According to SevenNet-l3i5 (machine-learned potential), Sc2TiSiO7 (space group Cm) has an atomic volume of 12.6 Å³/atom.
At the MACE-MPA-0 (machine-learned potential) level, HfSn3O6 (space group P4/mmm) (at 4 GPa) shows an atomic volume of 13.6 Å³/atom.
In experiments on In (I4/mmm), the volume is 26.02 Å³/atom (diffraction). At the PET-OMat-S (machine-learned potential) level, bcc indium metal shows an atomic volume of 27.7 Å³/atom.
According to MACE-MPA-0 (machine-learned potential), BaFe2S4 (space group I4/m, #87) has an atomic volume of 20.7 Å³/atom.
At the GGA-PBE level, AlSbO4 (aluminium antimonate) (space group P3121, #152) (external pressure of 1.5 GPa) shows an atomic volume of 15.4 Å³/atom.
In experiments on unstrained Al2O3 (R-3c), the volume is 8.49 Å³/atom (diffraction). At the DFT-LDA level, Al2O3 (space group R3m) (+0.75% biaxial strain in the (0001) plane) shows an atomic volume of 9.0 Å³/atom.
According to GGA-PBEsol, AlN3Sc2 (space group Immm, #71) (biaxially strained by +1.5% in the (001) plane) has an atomic volume of 10.6 Å³/atom.
As measured, NbSe2 (P63/mmc) has a volume of 21.44 Å³/atom (diffraction). According to r²SCAN+rVV10, NbSe2 (niobium(IV) selenide) (space group P63/mmc, #194) has an atomic volume of 22.1 Å³/atom.
At the DFT-LDA level, C5Hf4Ta (space group I4/mmm, #139) shows an atomic volume of 11.7 Å³/atom.
As measured, unstrained AuMg (Pm-3m) has a volume of 17.48 Å³/atom (diffraction). According to revPBE+D3(BJ), CsCl-type AuMg (uniaxially strained by +1.2% along [001]) has an atomic volume of 16.6 Å³/atom.
According to GGA-PBEsol, AgLi3 (space group P63/mmc, #194) has an atomic volume of 16.4 Å³/atom.
At the MACE-MPA-0 (machine-learned potential) level, cubic double perovskite CdO6Sr2W (external pressure of 2 GPa) shows an atomic volume of 14.3 Å³/atom.
At the PET-OMAD-S (machine-learned potential) level, Pb2SnTiO6 (space group P4mm) (-3% uniaxial strain along [100]) shows an atomic volume of 13.0 Å³/atom.
In experiments on Pd (Fm-3m), the volume is 14.75 Å³/atom (diffraction). At the r²SCAN level, body-centered cubic palladium shows an atomic volume of 15.2 Å³/atom.
Experiment gives Cd (P63/mmc) a volume of 21.59 Å³/atom (diffraction). According to GGA-PBE, Cd (elemental cadmium) (space group Fm-3m, #225) has an atomic volume of 23.0 Å³/atom.
Experimentally, CdS (F-43m) has a volume of 24.81 Å³/atom (diffraction). At the PET-OMAD-S (machine-learned potential) level, hawleyite (cadmium monosulfide) shows an atomic volume of 24.7 Å³/atom.
In experiments on InTe (Fm-3m), the volume is 29.22 Å³/atom (diffraction). According to GGA-PBE, CsCl-type indium(II) telluride has an atomic volume of 29.3 Å³/atom.
According to GGA-PBEsol, MnZnO3 (space group R32) (+1.5% biaxial strain in the (0001) plane) has an atomic volume of 9.7 Å³/atom.
At the PET-MAD-S 1.6 (machine-learned potential) level, Al2Ga2InSb5 (space group R3m, #160) (biaxially strained by -1% in the (0001) plane) shows an atomic volume of 29.9 Å³/atom.
In experiments on unstrained ZrO2 (P42/nmc), the volume is 11.13 Å³/atom (diffraction). According to GGA-PBEsol, tetragonal zirconium(IV) oxide (uniaxially strained by +0.5% along [001]) has an atomic volume of 11.1 Å³/atom.
At the MACE-MPA-0 (machine-learned potential) level, Ge4Ni2PdPt (space group Pm, #6) (biaxially strained by +2.25% in the (001) plane) shows an atomic volume of 15.5 Å³/atom.
In experiments on CuTi (P4/mmm), the volume is 14.08 Å³/atom (diffraction). According to GGA-PBE, CuTi (space group R-3m, #166) has an atomic volume of 14.6 Å³/atom.
According to PET-OMAD-S (machine-learned potential), MoN5Nb2Zr2 (space group R3m, #160) has an atomic volume of 10.8 Å³/atom.
At the r²SCAN level, CaCl2-type platinic oxide (biaxially strained by -1.2% in the (001) plane) shows an atomic volume of 10.6 Å³/atom.
According to PET-MAD-S 1.6 (machine-learned potential), CaI2 (calcium diiodide) (space group Pnnm, #58) (uniaxially strained by +0.8% along [010]) has an atomic volume of 41.5 Å³/atom.
According to PBE+D3(BJ), I2N2NbSc (space group P-6m2, #187) (uniaxially strained by -0.5% along [0001]) has an atomic volume of 19.3 Å³/atom.
According to CHGNet 0.3.0 (machine-learned potential), CoFe2Ir3Pt2 (space group Pmm2, #25) (biaxially strained by -3% in the (010) plane) has an atomic volume of 13.3 Å³/atom.
At the PET-MAD-S 1.6 (machine-learned potential) level, ordered Hf0.5Zr0.5N (space group P4mm, #99) (biaxially strained by +1% in the (001) plane) shows an atomic volume of 12.1 Å³/atom.
At the GGA-PBE level, AuCu3Sn4 (space group P2/m, #10) (external pressure of 3 GPa) shows an atomic volume of 19.8 Å³/atom.
According to GGA-PBEsol, Mg3O6W (space group R-3, #148) has an atomic volume of 10.9 Å³/atom.
In the lab, Rb2S (Fm-3m) shows a volume of 37.31 Å³/atom (diffraction). At the LAK level, cubic dirubidium sulfide shows an atomic volume of 39.1 Å³/atom.
At the GGA-PBEsol level, Cu2AsCl (space group P3m1) (+1% biaxial strain in the (0001) plane) shows an atomic volume of 16.8 Å³/atom.